Task: estimate the PET-OMat-S (machine-learned potential) result for RbIr2As2 (I4/mmm, no. 139).
Answer: volume 23.5 Å³ per atom

Task: estimate the r2SCAN result for MgPdAgIn (F-43m, no. 216).
Answer: volume 17.6 Å³ per atom

Q: What does r2SCAN+rVV10 give for NaBiS2 (Pm, no. 6)?
A: The volume is 23.6 Å³ per atom.

Q: What does OFR2 give for rock-salt CaTe (Fm-3m, no. 225)?
A: The volume is 31.3 Å³ per atom.
As measured, CaTe (Fm-3m) has a volume of 31.93 Å³/atom (diffraction).

Q: What does rev-vdW-DF2 give for AuAsS2 (Pm, no. 6)?
A: The volume is 23.8 Å³ per atom.

Q: What does LDA give for Sr2Ag (I4/mmm, no. 139)?
A: The volume is 33.8 Å³ per atom.

Q: What does PBEsol give for Ga3Al2N2P3 (R3m, no. 160)?
A: The volume is 16.5 Å³ per atom.

Task: estimate the EAM (force field) result for omega-Zr (P6/mmm, no. 191).
Answer: volume 23.4 Å³ per atom
As measured, Zr (Im-3m) has a volume of 23.72 Å³/atom (diffraction).

Q: What does PET-OMat-S+D3(BJ) (machine-learned potential) give for CdI2-type HfSe2?
A: The volume is 24.3 Å³ per atom.

Q: What does r2SCAN give for CdInGaSnAs4 (I-4, no. 82)?
A: The volume is 26.9 Å³ per atom.

Q: What does WC give for ZrRuRhGa (F-43m, no. 216)?
A: The volume is 15.2 Å³ per atom.

Task: estimate the r2SCAN result for NaPbSeCl (R3m).
Answer: volume 27.3 Å³ per atom

Q: What does r2SCAN+SOC give for Ruddlesden–Popper K2SrTa2O7?
A: The volume is 14.4 Å³ per atom.
As measured, K2SrTa2O7 (I4/mmm) has a volume of 14.42 Å³/atom (diffraction).

Q: What does r2SCAN+rVV10 give for Zr3S4Te2 (P-3m1, no. 164) (at 3 GPa)?
A: The volume is 23.6 Å³ per atom.

Task: estimate the LDA result for alpha-Li2O.
Answer: volume 7.5 Å³ per atom
Experimentally, Li2O (Fm-3m) has a volume of 8.18 Å³/atom (diffraction).

Task: estimate the PBEsol result for ZnPtNi2N (P4/mmm, no. 123).
Answer: volume 11.2 Å³ per atom

Q: What does SCAN+rVV10 give for MgSc2Ir (P4/mmm, no. 123)?
A: The volume is 20.0 Å³ per atom.

Q: What does LDA give for Cs2PbZnF6 (Fm-3m, no. 225)?
A: The volume is 17.0 Å³ per atom.

Task: estimate the vdW-DF3-opt2 result for SiGe4C (P3m1, no. 156) (at 3 GPa).
Answer: volume 18.3 Å³ per atom

Q: What does r2SCAN give for NiAs-type NbS (P63/mmc) (-2% uniaxial strain along [1-100])?
A: The volume is 15.5 Å³ per atom.
Measurements on unstrained NbS (P63/mmc) find a volume of 15.42 Å³/atom (diffraction).

Task: estimate the r2SCAN result for Ga3Sb2N (Cmc21).
Answer: volume 21.3 Å³ per atom

Task: estimate the HISS result for BaSe2S (P-421m, no. 113) (uniaxially strained by -3% along [100]).
Answer: volume 27.6 Å³ per atom

Q: What does r2SCAN give for Ca2Pt3Si (R-3m)?
A: The volume is 17.9 Å³ per atom.

Task: estimate the HSE06 result for LuTiGe (P4/nmm).
Answer: volume 20.0 Å³ per atom